GGA-PBEsol gives Al2S3 (Cc) (remark: without LO-TO splitting) a maximum zone-center phonon frequency (no LO-TO splitting) of 498 cm-1.

GGA-PBEsol predicts that tetragonal Ti₂HfC₂N (No. 107) (remark: without LO-TO splitting) has a maximum zone-center phonon frequency (no LO-TO splitting) of 688 cm-1.

PET-OMAD-S (machine-learned potential) predicts that trigonal ordered In₀.₅Al₀.₅P (No. 156) (remark: without LO-TO splitting) has a maximum zone-center phonon frequency (no LO-TO splitting) of 405 cm-1.

PET-OMat-S (machine-learned potential) predicts that hexagonal Zr₂HfC (No. 194) (remark: without LO-TO splitting) has a maximum zone-center phonon frequency (no LO-TO splitting) of 521 cm-1.

GGA-PBEsol gives YSc2GaN4 (Cmmm) (remark: without LO-TO splitting) a maximum zone-center phonon frequency (no LO-TO splitting) of 611 cm-1.

GGA-PBEsol predicts that NaN3 (R-3m) (remark: without LO-TO splitting) has a maximum zone-center phonon frequency (no LO-TO splitting) of 2213 cm-1.

PET-MAD-S 1.6 (machine-learned potential) predicts that tetragonal YScInN₃ (No. 107) (remark: without LO-TO splitting) has a maximum zone-center phonon frequency (no LO-TO splitting) of 587 cm-1.

GGA-PBEsol predicts that indium(III) phosphide (at 4 GPa) (remark: without LO-TO splitting) has a maximum zone-center phonon frequency (no LO-TO splitting) of 317 cm-1. Measurements on InP (zinc blende (B3), F-43m) at ambient pressure find a highest zone-centre phonon of 306.9 cm⁻¹ (confocal micro-Raman).

r²SCAN gives TiW3Al2C2 (P3m1) (remark: without LO-TO splitting) a maximum zone-center phonon frequency (no LO-TO splitting) of 692 cm-1.

GGA-PBEsol gives cubic LiIrAl₂ (No. 225) (remark: without LO-TO splitting) a maximum zone-center phonon frequency (no LO-TO splitting) of 447 cm-1.

BLYP gives trigonal GaCuS₂ (No. 156) (remark: without LO-TO splitting) a maximum zone-center phonon frequency (no LO-TO splitting) of 338 cm-1. Measurements on GaCuS2 (chalcopyrite, I-42d) find a highest zone-centre phonon of 372 cm⁻¹ (Raman spectroscopy).

GGA-PBEsol gives cubic perovskite potassium tantalum oxide (-1.2% biaxial strain in the (001) plane) (remark: without LO-TO splitting) a maximum zone-center phonon frequency (no LO-TO splitting) of 577 cm-1. When unstrained KTaO3 (cubic perovskite, Pm-3m) is measured, the highest zone-centre phonon is 838 cm⁻¹ (232 K, infrared reflectance).